Calculated properties

C2N2 (space group Pbca) was studied in DFT-LDA, where its cell volume per atom equals 15 Å³ per atom.
Within GGA-PBEsol, TaB (space group Cmcm) (-0.8% biaxial strain in the (001) plane) is found to have a cell volume per atom of 11 Å³ per atom. In experiments on unstrained TaB (Cmcm), the volume is 11.21 Å³/atom (diffraction).
Within r2SCAN meta-GGA, MgCd5Zn4Sn2 (space group I4/mmm) is found to have a cell volume per atom of 20 Å³ per atom.
Within r2SCAN+SOC, Ga2AlN2As (space group P3m1) (at 4 GPa) is found to have a cell volume per atom of 14 Å³ per atom.
PbSrSe<sub>2</sub> (space group P4/mmm) was studied in PET-OMat-S (machine-learned potential), where its cell volume per atom equals 31 Å³ per atom.
YIn4N5 (space group I-4m2) was studied in vdW-DF, where its cell volume per atom equals 18 Å³ per atom.
Within SCAN, TiNa<sub>2</sub>F<sub>6</sub> (space group P-31m) is found to have a cell volume per atom of 13 Å³ per atom. Experiment gives TiNa2F6 (P-3m1) a volume of 13.93 Å³/atom (diffraction).
Within GGA-PBEsol, LiAu<sub>3</sub>Y<sub>4</sub> (space group P4/mmm) (+2.4% isotropic strain within the (001) plane) is found to have a cell volume per atom of 24 Å³ per atom.
Ca3Sc4O9 (space group R3) was studied in r2SCAN meta-GGA, where its cell volume per atom equals 13 Å³ per atom.
ZrNi5 (space group Cmmm) was studied in OFR2, where its cell volume per atom equals 12 Å³ per atom.
CuPt-type Ga<sub>2</sub>AsSb (+1.5% isotropic strain within the (0001) plane) was studied in DFT-LDA, where its cell volume per atom equals 26 Å³ per atom.
Ga<sub>2</sub>InN<sub>2</sub>As (space group P3m1) was studied in r2SCAN meta-GGA, where its cell volume per atom equals 16 Å³ per atom.